First-principles data

NaIn(CO₃)₂ (R3̄, rhombohedral); DFT-HSE06; static ε_r 7.0
Ca₂PbO₄ (Pbam, orthorhombic); DFT-HSE06; theoretical energy band gap 2.75 eV [experiment: optical gap 2.94 eV (from a Tauc plot, at an unstated temperature, by diffuse reflectance, on a powder)]
RhZn₂ (I4/mmm, tetragonal); DFT-r2SCAN; ΔE_f -0.37 eV/atom
SnBiPo (P4/nmm, tetragonal); DFT-r2SCAN; ΔE_f -0.03 eV/atom
NbTc₂Sb (Fm3̄m, cubic); DFT-r2SCAN; mass density 10.52 g cm⁻³; E_compound − E_competing phases -23 meV atom⁻¹; cohesive energy (E_coh) 5.63 eV/atom; Fermi-level density of states 0.12 per eV per atom
RbKBr6 (P2/m), gap: HSE06, wavelength: 589, thickness: 500; r²SCAN with spin-orbit coupling, by independent particles and with the shift to HSE06's gap; difference in optical absorption threshold between polarizations including spin-orbit interaction 0.56 eV; linear absorption coefficient at a wavelength of 589 nm including spin-orbit effects 0.00 per μm; maximum theoretical photovoltaic efficiency of a 500 nm thick absorber layer including spin-orbit coupling 1.7 %; electronic part of the relative permittivity at the IPA level with spin-orbit effects 3.90; V_d (with SOC) 8.7
Ag(NH₃)Br (P2₁/m, monoclinic); r²SCAN, of the electrons alone; birefringence 0.077; refractive index 1.884
CaMo2Al4 (I4/mmm); DFT-r2SCAN; magnetic moment per atom 0.00 μB per atom
OsRhAl₂ (P4/mmm, tetragonal); DFT-r2SCAN; magnetic moment per atom 0.00 μB per atom
SbSeBr (Pnma); r²SCAN+rVV10; static ε_r 66.2
CaGeS2 (P21/m); an optimally tuned hybrid with spin-orbit coupling; theoretical energy band gap 2.05 eV
Lu₂MgPd₃ (P4/mmm, tetragonal); DFT-PBEsol; magnetic moment per atom 0.00 μB per atom
PmCuOSe (P4/nmm, tetragonal); PBEsol, harmonic; PBEsol wavenumber of the highest phonon mode 565 1/cm; GGA-PBEsol frequency of the leading phonon instability (negative, 0 if absent) 0 1/cm; PBEsol frequency of the lowest zone-center optical mode (imaginary given as negative) 64 1/cm
K2SrTa2O7 (I4/mmm); DFT-r2SCAN; static ε_r 42.8
LiICl₄ (P1̄, triclinic); r²SCAN+D4; ΔE_f -0.92 eV/atom
orthorhombic SrSnO₃ (Pnma, orthorhombic); DFT-r2SCAN; pressure coefficient of the mean refractive index -4.19 10⁻³ per GPa; largest stress-optical coefficient 3.53 per TPa; largest longitudinal-mode acousto-optic figure of merit 2.42 10⁻¹⁵ s³/kg; highest value of the Brillouin figure n⁷p²/(ρv) 61.8 10⁻⁹ m² s/kg
sphene (CaTiSiO₅) (C2/c, monoclinic); DFT-r2SCAN; ΔE_f -3.32 eV/atom [experiment: CaTiSiO5 (sphene): formation enthalpy -621.95 kcal/mol (298 K)]
Li₂CuSi (F4̄3m, cubic); DFT-r2SCAN; plasma energy (minimum over polarisation directions) 7.04 eV; solar absorptivity of a planar surface 26 %; −Re(ε)/Im(ε) at a wavelength of 532 nm 1.42; spectral reflectance at 532 nm 54 %; T_vis (daylight, 10 nm thick film) 87 %; difference in %R between polarizations (λ = 532 nm) 0 points
Chevrel-phase HgMo₆S₈; DFT-r2SCAN; average volume per atom 18.7 Å^3/atom
TiFeSn (F4̄3m, cubic); DFT-r2SCAN; maximum magnetic moment on an individual atom 2.43 μB; unsigned degree of spin polarisation at E_F 13 %
Ba₃Ag₂Te₆ (Imm2, orthorhombic); r²SCAN+rVV10; average volume per atom 33.2 Å^3/atom
r-BN (R3m), wavelength: 532; at 532 nm, r²SCAN carried to HSE06's gap by Miller's rule; maximum phase-matched effective nonlinear coefficient at 532 nm 11.70 pm/V; NLO FOM d²/n³ (phase-matched, 532 nm) 15.45 pm²/V²; Kurtz–Perry effective NLO coefficient d_KP at a fundamental wavelength of 532 nm 12.65 pm/V; d_max at 532 nm for E(2ω) ∥ E(ω) 18.29 pm/V
Cs2ClF3 (I4mm); DFT-HSE06; theoretical direct band gap 5.15 eV
LiBa2SbTe (P-6m2); DFT-HSE06; theoretical direct band gap 1.77 eV
V3Re4Si (Im-3m); DFT-r2SCAN; average volume per atom 13.6 Å^3/atom
IBrCl (P2₁/c, monoclinic); rev-vdW-DF2; mass density 3.97 g cm⁻³; E_compound − E_competing phases 49 meV atom⁻¹
AsPS₃ (R3m, rhombohedral); r²SCAN+rVV10 with independent particles and HSE06's gap, at long wavelengths; long-wavelength birefringence in the independent-particle approximation 0.890; long-wavelength refractive index (IPA) 4.94
ZrMoP (P6̄2m, hexagonal); DFT-PBE; ΔE_f -1.01 eV/atom
LaPo (Fm-3m); DFT-r2SCAN; ρ(300 K) for 8 nm × 8 nm wire from r2SCAN 55.6 uOhm cm
TiSnO4 (P2/c), temperature: 300; Boltzmann equation in PET-MAD, on a structure that the potential relaxed and DFT didn't; fractional contribution of the wave-like channel to κ_ph at T = 300 K from the BTE using a machine-learning potential (MLP) 4 %; 4ph share of the total scattering rate of heat-carrying phonons at 300 K (phonon BTE with an ML potential) 4 %; mean free path above which phonons carry half of the heat at 300 K (Boltzmann transport, machine-learned potential) 44.5 nm
RbI₂Br (Pnma, orthorhombic); DFT-HSE06; theoretical direct band gap 2.79 eV; theoretical fundamental gap including spin–orbit effects 2.54 eV
Ni₂BeP₂ (I4/mmm, tetragonal); DFT-r2SCAN; ΔE_f -0.05 eV/atom